Computed values

TiNbV (Fmm2) by r²SCAN -> average volume per atom 17 Å3/atom
KCrS2 (Fd-3m, cubic) by r²SCAN -> average volume per atom 20 Å3/atom; vs measured: KCrS2 (R-3m): volume = 19.99 Å³/atom (diffraction)
Hg3TeI (C2/m) by vdW-DF-cx -> average volume per atom 33 Å3/atom
TaTeBr3 (P2/c, monoclinic) by r²SCAN+D4 -> average volume per atom 31 Å3/atom
ZnMnGe2N4 (P21) by r²SCAN -> average volume per atom 12 Å3/atom
BeCrO3 (Pnma, orthorhombic) by r²SCAN+U -> average volume per atom 9 Å3/atom
Cs2ZrO3 (Cmcm) by GGA-PBE -> average volume per atom 22 Å3/atom
Li2CuSb (F-43m) by HSEsol -> average volume per atom 15 Å3/atom